DFT results

Q: What does WC give for low-temperature Na2Ti3Cl8 (remark: doubtful: it includes the strain energy of another functional's geometry)?
A: The E_form is -1.65 eV per atom.

Q: What does DFT-r2SCAN give for hcp Ni (-2.4% biaxial strain parallel to (11-20))?
A: The computed energy gap is 0.00 eV.
Experimentally, unstrained Ni (Fm-3m) has a band gap of 0 eV (a metal, no gap).

Q: What does DFT-r2SCAN give for Ta2CrB2 [P4/mbm]?
A: The volume per atom is 11.3 Å^3/atom.

Q: What does GFN1-xTB (tight binding) give for ordered In0.5Ga0.5P0.5As0.5 [P3m1] (at 4 GPa) (remark: without LO-TO splitting)?
A: The highest Γ-point phonon frequency is 348 cm⁻¹.

Q: What does SCAN give for ordered Ba0.5Sr0.5Hf0.5Zr0.5O3 [P2/m] (at 4 GPa)?
A: The computed energy gap is 3.93 eV.

Q: What does GFN1-xTB (tight binding) give for B2NP [Amm2] (at 3 GPa)?
A: The volume per atom is 11.1 Å^3/atom.

Task: estimate the PET-OMat-S (machine-learned potential) result for Co3Al5 [Pm].
Answer: volume per atom 12.9 Å^3/atom

Q: What does Buckingham (force field) give for TiO2(B) [C2/m] (-1.6% biaxial strain parallel to (001))?
A: The volume per atom is 11.7 Å^3/atom.
In experiments on unstrained TiO2 (P42/mnm), the volume is 10.38 Å³/atom (diffraction).

Task: estimate the rSCAN result for Ti2HfCN2 [P3m1] (remark: doubtful: it includes the strain energy of another functional's geometry).
Answer: E_form -1.69 eV per atom

Task: estimate the DFT-HSE06 result for LiCa2LaTi4O12 [I4/mmm].
Answer: computed min. direct gap 3.454 eV

Task: estimate the revPBE result for CrNiAs [P-62m] (+2.25% [11-20]/[1-100] shear strain).
Answer: net magnetic moment μ 1.05 Bohr magnetons per atom
In experiments on CrNiAs (P-62m), the net moment is 0.37 μB/atom (at 4.2 K, from magnetisation, by an Arrott plot, on a polycrystal).

Task: estimate the SevenNet-l3i5+D3(BJ) (machine-learned potential) result for In3GaAl2Sb6 [Cm].
Answer: min. optical phonon freq. at Γ (imag. as negative) 28.84 cm⁻¹

Q: What does PBE0 give for SeS [C2] (C2 order with 100% unlike pairs)?
A: The computed energy gap is 2.47 eV.

Task: estimate the Tersoff (force field) result for ordered Ge0.25Si0.75 [Imm2] ((010) plane strained biaxially by +1.5%, remaining dimensions unchanged) (remark: without LO-TO splitting).
Answer: highest Γ-point phonon frequency 507 cm⁻¹
When Ge0.25Si0.75 (diamond-type random alloy, Fd-3m) is measured, the highest zone-centre phonon is 502 cm⁻¹ (film, 300 K, Raman scattering).

Task: estimate the DFT (LDA) result for AgP3 [Pm-3m] (remark: doubtful: it includes the strain energy of another functional's geometry).
Answer: E_form 0.70 eV per atom
As measured, AgP3 (phase not stated) has a formation enthalpy of -69.1 kJ/mol (298 K, relative to white phosphorus).

Task: estimate the PBE+D3(BJ) result for Al2PBr [R3m] (on the lattice of Ga2PBr).
Answer: K0 23 GPa

Task: estimate the DFT-PBEsol result for Ag9In5 [P3m1].
Answer: near-Fermi-level density of states (DOS, window half-width ≈ 0.4 eV) 0.353 states/eV per atom

Task: estimate the DFT-r2SCAN result for Zr2N2O [I4/mmm].
Answer: volume per atom 17.8 Å^3/atom

Task: estimate the DFT (LDA) result for Hg3S2Te [C2] (C2 atomic arrangement with 13% mixed pairs).
Answer: volume per atom 23.3 Å^3/atom

Q: What does DFT-PBEsol give for TiGeSi [C2/c] (+0.5% uniaxial strain along [100])?
A: The near-Fermi-level density of states (DOS, window half-width ≈ 0.2 eV) is 0.368 states/eV per atom.

Q: What does PET-MAD-S 1.6 (machine-learned potential) give for δ′-NbN [P63/mmc] (started as P63/mmc)?
A: The volume per atom is 10.7 Å^3/atom.
When it is measured, the volume is 10.55 Å³/atom (diffraction).

Q: What does PET-OMat-S (machine-learned potential) give for ordered Ge0.625Si0.375 [P3m1]?
A: The volume per atom is 22.4 Å^3/atom.

Q: What does DFT (LDA) give for xanthoconite Ag3AsS3 (uniaxial [001] strain of -2%)?
A: The electron effective mass is 0.45 m_e.

Task: estimate the DFT-PBEsol result for Ta2NbMoP4 [Pmm2].
Answer: volume per atom 15.2 Å^3/atom

Q: What does DFT-PBE give for rock-salt TiC [Fm-3m]?
A: The K0 is 254 GPa.
In experiments on it, the bulk modulus is 240 GPa.

Task: estimate the PET-OMat-S (machine-learned potential) result for ordered Ga0.5Al0.5As0.5Sb0.5 [Pmm2].
Answer: E_form -0.25 eV per atom

Q: What does DFT-r2SCAN give for FeZn2V2O8 [Cmce]?
A: The net magnetic moment μ is 0.31 Bohr magnetons per atom.

Task: estimate the DFT-PBEsol result for half-Heusler MnAuSb (keeping the MnPtSb lattice).
Answer: near-Fermi-level density of states (DOS, window half-width ≈ 0.2 eV) 0.480 states/eV per atom, avg. Fermi velocity vF 4.718 10⁵ m/s, spin polarization P close to the Fermi level -41.94 % and maximum local spin moment 4.003 μ_B
When unstrained MnAuSb (F-43m) is measured, the ordered moment is 4.2 μB (for Mn).

Q: What does PBE+D3(BJ) give for ordered MoS0.5SeTe0.5 [P3m1] (P3m1 atomic arrangement with 4% mixed pairs)?
A: The volume per atom is 20.0 Å^3/atom.

Task: estimate the DFT-PBE result for HfNbAlC [P-6m2] (P-6m2 atomic arrangement with 33% mixed pairs) (remark: doubtful).
Answer: relative energy E_rel (reference: P-3m1 ordering) -19.55 meV/atom

Task: estimate the DFT-PBEsol result for ordered In0.2Ga0.8P [R3m] (at 1.5 GPa).
Answer: computed min. direct gap 1.143 eV

Q: What does DFT-PBE give for MnPbS2 [C2/m]?
A: The net magnetic moment μ is 0.00 Bohr magnetons per atom.